Computed values

[GGA-PBE] W6Ag [Fmmm], under biaxial strain of +0.8% in the (100) plane: cell volume per atom = 17 A^3/atom
[r²SCAN] InGa6Sb7 [R3m], -1% uniaxial strain parallel to [11-20]: cell volume per atom = 30 A^3/atom
[GFN1-xTB (tight binding)] NbSSe [P-6m2], -3% uniaxial strain along [0001]: cell volume per atom = 16 A^3/atom
[GGA-PBE] SrPbNb2O6 [P4/mmm]: cell volume per atom = 14 A^3/atom
[LDA] TiCu [P-6m2], under biaxial strain of -2.4% in the (0001) plane: cell volume per atom = 13 A^3/atom [experiment: unstrained TiCu (P4/mmm): volume = 14.08 Å³/atom (diffraction)]
[GGA-PBEsol] ordered KSn0.5Ge0.5Cl3 [P4/mmm], under an applied pressure of 8 GPa: cell volume per atom = 25 A^3/atom
[GGA-PBEsol] ordered In0.5Ga0.5P0.5Sb0.5 [Pmm2], under biaxial strain of +1.6% in the (010) plane: cell volume per atom = 27 A^3/atom
[LDA] Cd2PbSnS4 [Cmmm]: cell volume per atom = 22 A^3/atom
[GGA-PBEsol] Ta2MoN3 [P-6]: cell volume per atom = 11 A^3/atom
[GGA-PBEsol] ordered Sn0.125Si0.875C [Cm], under an applied pressure of 9 GPa: cell volume per atom = 11 A^3/atom
[MACE-MPA-0 (machine-learned potential)] HfSnGeSiS8 [P2]: cell volume per atom = 21 A^3/atom
[r²SCAN] CoNiGeSi [Pmm2], -1% biaxial strain in the (100) plane: cell volume per atom = 12 A^3/atom
[PW91] Rb4PCl [P-6m2], under an applied pressure of 1 GPa: cell volume per atom = 35 A^3/atom
[PET-OMAD-S (machine-learned potential)] CsCl-type PdLi [Pm-3m]: cell volume per atom = 13 A^3/atom [experiment: volume = 13.31 Å³/atom (diffraction)]
[GGA-PBE] NdNi2Si [P6_3/mmc]: cell volume per atom = 16 A^3/atom
[PET-OMat-S (machine-learned potential)] BaNi2GeAs [C2/m], C2/m order with 44% unlike pairs: cell volume per atom = 21 A^3/atom